Calculations on monoclinic C₂₀H₁₈ [No. 5] (+3.6% biaxial strain in the (001) plane) with HSE06+D3 yield a mean atomic volume of 9.2 Å³/atom. In experiments on unstrained C20H18 (C2), the volume is 9.16 Å³/atom (130 K, diffraction). With SOGGA, we obtain for orthorhombic Ca₂Ni₆Cu₃Ag [No. 44] a mean atomic volume of 14.0 Å³/atom.